{"formula": "hcp titanium", "case": "-2.4% biaxial strain in (10-10), no Poisson relaxation", "xc": "DFT (LDA)", "mean nearest-neighbour (NN) spacing [Å]": 2.725, "shortest bond length from Ti to its first coordination sphere [Å]": 2.725, "maximum distance from Ti to its first-shell neighbors [Å]": 2.847}
{"formula": "ordered NaTa0.5Nb0.5O3", "sg": "R3", "xc": "DFT-PBE", "me* [m0]": 0.63}
{"formula": "ordered SnS1.25Se0.75", "sg": "Cm", "case": "ordered Cm structure with 33% unlike-atom pairs", "xc": "PBEsol0", "calculated minimum direct band gap [eV]": 2.144, "lab value": "SnS1.25Se0.75 (alloy, P-3m1): optical gap 1.71 eV (300 K, piezoreflectance)"}
{"formula": "rutile-type silicon(IV) oxide", "xc": "BLYP+D4", "ΔE relative to C2 [meV atom⁻¹]": 21.47}
{"formula": "ω-molybdenum", "xc": "DFT (LDA)", "volume [A^3/atom]": 15.4, "lab value": "Mo (Im-3m): volume 15.57 Å³/atom (diffraction)"}
{"formula": "MnSbO3", "sg": "R3m", "xc": "DFT-PBEsol", "unit-cell edge length a [Å]": 5.545, "lattice parameter c [Å]": 7.042, "ρ [g cm⁻³]": 5.970, "mean nearest-neighbour (NN) spacing [Å]": 1.969, "shortest bond length from Sb to its first coordination sphere [Å]": 2.075, "maximum distance from Sb to its first-shell neighbors [Å]": 2.075}
{"formula": "CuNbO3", "sg": "R-3c", "case": "at a pressure of 6 GPa", "xc": "DFT-PBEsol", "unit-cell edge length a [Å]": 5.117, "lattice parameter c [Å]": 14.07, "ρ [g cm⁻³]": 6.383, "mean nearest-neighbour (NN) spacing [Å]": 1.946, "avg. NN distance at the Cu site (3 neighbors) [Å]": 1.936}
{"formula": "LiGaCl4 (lithium tetrachlorogallate)", "sg": "C2/m", "xc": "PBE+D3(BJ)", "avg. NN distance at the Li site (6 neighbors) [Å]": 2.508}
{"formula": "K4PCl", "sg": "P-6m2", "xc": "GW (G0W0@PBE)", "calculated energy band gap [eV]": 1.03}
{"formula": "ordered AlP0.5As0.5", "sg": "R3m", "xc": "DFT-r2SCAN", "calculated minimum direct band gap [eV]": 2.633}
{"formula": "In2GaAl2P5", "sg": "Cm", "xc": "MACE-MPA-0 (machine-learned potential)", "lowest optical phonon frequency at Γ (imaginary shown as negative) [cm^-1]": 68.29}
{"formula": "InBSb2", "sg": "P-4m2", "xc": "DFT-PBE", "ρ [g cm⁻³]": 5.787, "mean nearest-neighbour (NN) spacing [Å]": 2.499, "unit-cell edge length a [Å]": 4.114, "lattice parameter c [Å]": 6.257, "avg. NN distance at the B site (4 neighbors) [Å]": 2.400}
{"formula": "ordered Mg0.5Zn0.5WO4", "sg": "P2", "xc": "PET-OMAD-S (machine-learned potential)", "remark": "without LO-TO splitting", "highest optical phonon frequency at Γ [cm^-1]": 887}
{"formula": "GeSi2C3", "sg": "C2/m", "xc": "DFT-PBEsol", "calculated energy band gap [eV]": 0.00}
{"formula": "SnC (tin monocarbide)", "sg": "R-3m", "xc": "DFT-PBEsol", "volume [A^3/atom]": 16.4}
{"formula": "YScN2", "sg": "C2/m", "case": "uniaxially strained by +1.6% along [100], zero transverse strain", "xc": "PW91", "ΔE vs. the undeformed cell [meV atom⁻¹]": 3.662, "uniaxial stress (tension positive) [GPa]": 5.498}
{"formula": "HfZr2TiO8", "sg": "I-42m", "case": "-1.5% uniaxial strain along [100]", "xc": "DFT-PBE", "calculated minimum direct band gap [eV]": 3.603}
{"formula": "TiMoN2", "sg": "P-6m2", "case": "under uniaxial strain of +0.5% in the [0001] direction", "xc": "DFT-PBE", "D(E) averaged from about 0.2 eV below to about 0.2 eV above EF [states/eV per atom]": 0.471, "ΔE vs. the undeformed cell [meV atom⁻¹]": 0.420, "uniaxial stress (tension positive) [GPa]": 2.960}
{"formula": "Co (cobalt metal)", "sg": "I4/mmm", "xc": "DFT (LDA)", "ρ [g cm⁻³]": 9.592, "mean nearest-neighbour (NN) spacing [Å]": 2.371, "unit-cell edge length a [Å]": 2.821, "lattice parameter c [Å]": 2.564, "avg. NN distance at the Co site (10 neighbors) [Å]": 2.410, "lab value": "Co (bct (tetragonally distorted bcc), I4/mmm): a = 2.87, c = 2.792 Å (pseudomorphic strained film on Fe(001), up to 15 A thick, quantitative LEED); Co (α, hcp, P63/mmc): density 8.9 g/cm³ (293 K)"}
{"formula": "β-trigermanium tetranitride", "case": "+2.4% biaxial strain in (0001), no Poisson relaxation", "xc": "SevenNet-0 (machine-learned potential)", "ΔE vs. the undeformed cell [meV atom⁻¹]": 16.49, "avg. in-plane stress (+ = tension) [GPa]": 8.286}
{"formula": "MnFe5Se6", "sg": "P-3m1", "xc": "DFT-PBE", "remark": "doubtful: it includes the strain energy of another functional's geometry", "formation energy [eV/atom]": -0.01}
{"formula": "Mg5In", "sg": "P-62m", "xc": "DFT-r2SCAN", "remark": "doubtful", "D(E) averaged from about 0.2 eV below to about 0.2 eV above EF [states/eV per atom]": 0.433}
{"formula": "rutile germanium(IV) oxide", "xc": "revPBE", "volume [A^3/atom]": 10.2, "lab value": "volume 9.20 Å³/atom (diffraction)"}
{"formula": "ZrTiO4", "sg": "Cmmm", "case": "+2.4% biaxial strain in the (001) plane", "xc": "DFT (LDA)", "maximum distance from Ti to its first-shell neighbors [Å]": 1.983, "εzz (z normal to the (001) plane) [%]": -1.506}